{"formula": "lanthanum iron phosphide (LaFe2P2)", "case": "film with its surfaces parallel to the (101) planes, ≈7-Å-thick layer with the outermost P substituted by Bi, indices in the ordered crystal's lattice basis", "xc": "MS2", "DOS within ~0.2 eV of EF [states/eV per atom]": 0.483, "DOS spin polarization near EF [%]": -39.53, "largest local spin magnetic moment μ_spin [μ_B]": 2.122}
{"formula": "TaVRu2 intermetallic", "sg": "P4/mmm, no. 123", "case": "(110)-oriented surface, 4.1 Å thick layer", "xc": "DFT-PBEsol", "work function [eV]": 4.6}
{"formula": "CuAu-type NaBi", "case": "Zr on the Na site, 1 of 16 replaced", "xc": "RPBE", "DOS within ~0.4 eV of EF [states/eV per atom]": 0.400}
{"formula": "tantalum tungsten molybdenum nitride (TaWMoN3)", "sg": "Pmn2_1, no. 31", "case": "neutral Mo vacancy, 24-atom supercell", "xc": "DFT-PBEsol", "DOS within ~0.4 eV of EF [states/eV per atom]": 0.261}
{"formula": "Cu2BrCl", "sg": "P-4m2, no. 115", "xc": "GFN1-xTB (tight binding)", "Debye temperature (elastic) [K]": 197.9}
{"formula": "ScAsSe2Te", "sg": "R3m, no. 160", "case": "free-standing 2D crystal, number of layers: 1", "xc": "PBE+D3(BJ)", "remark": "doubtful", "electron affinity [eV]": 5.1}
{"formula": "sodium lutetium oxide (NaLuO2)", "sg": "I4_1/amd, no. 141", "case": "(001)-oriented surface, 5.0 Å thick layer", "xc": "DFT-HSE06", "calculated band gap [eV]": 4.1}
{"formula": "scandium monosulfide", "sg": "Immm, no. 71", "xc": "DFT-r2SCAN", "calculated band gap [eV]": 0.0, "measured": "ScS (Fm-3m): band gap 0 eV (a metal, no gap)"}
{"formula": "bismuth indium bromide (BiInBr6)", "case": "neutral Bi-on-In antisite in a sheet, biaxial strain ε∥ = +2.4%, cell size 32 atoms, pure-element references", "xc": "DFT-PBEsol", "defect formation energy [eV]": 0.3}
{"formula": "half-Heusler yttrium platinum antimonide", "case": "Sn on the Sb site, 1 of 8 replaced", "xc": "DFT-PBE", "substitutional energy [eV]": 0.4}
{"formula": "(110) magnesium germanium phosphide surface", "sg": "I-42d, no. 122", "case": "6.1 Å thick layer", "xc": "HSE06@PBE", "IP [eV]": 5.7}
{"formula": "(010) Ru2PSb surface", "sg": "Pmn2_1, no. 31", "case": "6.5 Å thick layer", "xc": "DFT-PBE", "surface energy [J/m²]": 1.4}
{"formula": "(100) orthorhombic platinum silicide surface", "sg": "Pnma, no. 62", "case": "13.9 Å thick layer", "xc": "DFT-PBEsol", "mean nearest-neighbor separation [angstrom]": 2.396, "separation of the film's two opposite outermost atomic planes [angstrom]": 12.97, "shortest interatomic contact [angstrom]": 2.345}
{"formula": "CaIn2Si2", "sg": "P4mm", "case": "Mg substituting for In, 25% Mg", "xc": "TPSS", "remark": "doubtful", "DOS within ~0.4 eV of EF [states/eV per atom]": 0.290}
{"formula": "(10-10) wurtzite indium(III) antimonide surface", "sg": "P6_3mc, no. 186", "case": "8.0 Å thick layer", "xc": "DFT-PBEsol", "electron affinity [eV]": 3.9, "measured": "InSb (cubic, F-43m): electron affinity 4.59 eV"}
{"formula": "Hf2Ga intermetallic", "sg": "I4/mcm, no. 140", "xc": "DFT-PBE", "DOS within ~0.4 eV of EF [states/eV per atom]": 0.931}